DFT results

Formula  Space group  System  Method  Volume [Å³/atom]  lab value
Ba₃CaTb₈Pd₄O₂₀  I4/m  -  DFT (r2SCAN)  14  -
HgGa2Se2S2  C2  -  HSE06+D3  23  -
MgNi₂Ga  Fm-3m  -  DFT (r2SCAN)  12  -
LiRhBi  F-43m  -  r2SCAN+rVV10  20  -
Ac₂AsBr₂  P-3m1  -  vdW-DF3-opt2  35  -
Sc₂CBr₂  R-3m  -  optB86b-vdW  20  -
In₂TeSe₄  I4/m  -  r2SCAN+rVV10  28  -
Sc2Cu4Si4H  P4mm  no spin  DFT (r2SCAN)  13  -
TbAsS  Cmce  -  DFT (r2SCAN)  21  -
Bi2Si3As2O12  I213  -  DFT (r2SCAN)  14  -
GdNi  Cmcm  -  DFT (r2SCAN)  20  volume = 20.62 Å³/atom (diffraction)
Pd₉P  P-62m  -  DFT (r2SCAN)  15  -
Ba₂BiNbO₆  Fm-3m  -  DFT (r2SCAN)  16  -
Sr₃La₄O₉  P-3m1  -  DFT (r2SCAN)  17  -
Ba₂CuScO₄  P4/mmm  -  DFT (r2SCAN)  17  -
PtB  P-3m1  -  DFT (PBE)  12  PtB (P63/mmc): volume = 9.91 Å³/atom (diffraction)
Ta₂N₃  P-4m2  -  DFT (r2SCAN)  10  -
InBr  Fm-3m  -  DFT (r2SCAN)  36  InBr (Cmcm): volume = 32.67 Å³/atom (diffraction)
Pd2B  I4/mcm  -  DFT (PBE)  12  Pd2B (Pnnm): volume = 12.47 Å³/atom (diffraction)
tetragonal Mo₅Si₃  -  -  DFT (PBE)  14  volume = 14.17 Å³/atom (diffraction)
CaAl₂O₄  P2/m  -  DFT (r2SCAN)  11  CaAl2O4 (P21/c): volume = 12.76 Å³/atom (diffraction)
Pd2In3  P-3m1  -  DFT (r2SCAN)  20  -
La₃SnN  Pm-3m  -  r2SCAN+rVV10  26  -
orthorhombic Sb2Se3  Pnma  -  r2SCAN+rVV10  28  volume = 27.09 Å³/atom (diffraction)